Q: What does DFT-r2SCAN give for Mg3Zn3S5Se in P1 (-1.2% uniaxial strain along [100])?
A: The computed smallest direct gap is 3.196 eV.

Task: estimate the DFT-HSE06 result for ZnGeSe3 in R-3.
Answer: density 5.105 g/cm³, mean distance to the nearest neighbour 2.423 Å, lattice constant a 6.440 Å, lattice constant c 20.37 Å and mean distance from the Se site to its 3 nearest neighbours 2.498 Å

Task: estimate the EAM (force field) result for PtAu5 in P-62m (-3% uniaxial strain along [1-100]).
Answer: energy relative to the unstrained cell 5.552 meV/atom and uniaxial stress, positive in tension -3.310 GPa

Q: What does PET-OMat-S (machine-learned potential) give for trigonal Al$_{4}$Ga$_{2}$N$_{3}$As$_{3}$ in P3m1, #156?
A: The elastic constant C44 is 40.52 GPa, the Poisson's ratio (Hill average) is 0.299, the Vickers hardness (empirical estimate) is 6.225 GPa, the longitudinal speed of sound in a polycrystal is 5.793 km/s, the transverse speed of sound in a polycrystal is 3.102 km/s and the elastic Debye temperature is 404.3 K.

Task: estimate the r2SCAN+D3(BJ) result for C2N4O4Se3 in C2/c.
Answer: mean electron mass 2.09 m_e

Task: estimate the DFT-PBEsol result for cubic Al$_{2}$NiCo in Fm-3m, #225.
Answer: net moment 0.08 μB/atom

Q: What does PBEsol+SOC give for hexagonal CsVCl3 in P63/mmc?
A: The largest spin moment on one atom is 2.595 μB and the largest orbital moment on one atom, in size is 0.035 μB.
Experiment gives it an ordered moment of 1.97 μB (for V, neutron diffraction).

Q: What does DFT-HSE06 give for tetragonal ZrCuP$_{2}$ in P4/nmm, #129?
A: The volume is 15.0 Å³/atom.

Q: What does DFT-PBEsol give for hexagonal CdYbLi in P-6m2, #187 (uniaxial [11-20] strain of -1.5%)?
A: The volume is 23.9 Å³/atom.

Task: estimate the MS-PBEl result for HgAl2O4 in P-42m.
Answer: mean electron mass 0.30 m_e

Q: What does TASK give for orthorhombic AlHgNO in Pmma, #51?
A: The hole mass (harmonic mean over directions) is 1.183 m_e.

Task: estimate the DD-RSH-CAM result for 3C-AlN (shear strain of +4.5% between the [110] and [001] directions).
Answer: computed band gap 5.25 eV
As measured, unstrained AlN (zinc blende, F-43m) has a band gap of 5.34 eV (indirect).